formula	space group	functional	remark	formation energy [eV per atom]	lab value
α-SrSiO₃	C2/c	r²SCAN+rVV10	-	-3.31	formation enthalpy = -1633 kJ/mol (298 K, Kubaschewski's thermochemical tables)
SbSBr	Pnma	RPBE	it relaxed far from the starting structure	-0.44	-
ScCl3	R-3	r2SCAN	-	-2.45	formation enthalpy = -922 kJ/mol (298 K)
SbF₃	Ama2	PET-MAD (a learned potential that was trained on r²SCAN), at its own relaxed structure and not DFT's	-	-2.47	formation enthalpy = -216.6 kcal/mol, or -2.348 eV/atom (298 K)
cubic Laves phase Co₂Sc	-	rev-vdW-DF2	-	-0.38	formation enthalpy = -97.49 kJ/mol (powder, direct synthesis calorimetry)
Ba₄Ge₃S₉Cl₂	P6₃	BEEF-vdW	-	-1.48	-
Ni₂B	I4/mcm	AM05	-	-0.37	formation enthalpy = -63.8 kJ/mol (tetragonal, 298 K)
Au₂Zr	I4/mmm	optB86b-vdW	-	-0.63	-
HfB2O5	P21/c	PBEsol	-	-2.90	-
Sb₂O₃	Fd-3m	BEEF-vdW, with its ensemble's spread	-	-1.32	formation enthalpy = -721 kJ/mol (β, cubic)
C14 Al₂Zr	P6₃/mmc	optB88-vdW	-	-0.54	formation enthalpy = -147 kJ/mol (298.15 K, value recommended from a review of earlier thermodynamic measurements)
Mn₂Ti	P6₃/mmc	MS2	-	-0.21	formation enthalpy = -87 kJ/mol (give or take 0.023, at 298 K, by drop calorimetry)
Fe₅Y₃O₁₂	Ia-3d	PBE+U	-	-2.53	formation enthalpy = -4980 kJ/mol, or -2.58 eV/atom (cubic garnet, powder, 298 K, oxide melt drop solution calorimetry)
szomolnokite (FeSO4·H2O)	C2/c	rev-vdW-DF2	-	-1.22	formation enthalpy = -1243.7 kJ/mol for FeSO4(H2O) (298 K)
α-Mg₃Sb₂	-	optB88-vdW	-	-0.44	formation enthalpy = -0.591 eV/atom
B2 GaRh	-	SCAN	-	-0.71	formation enthalpy = -146.4 kJ/mol, or -0.7587 eV/atom (powder, high-temperature direct synthesis calorimetry)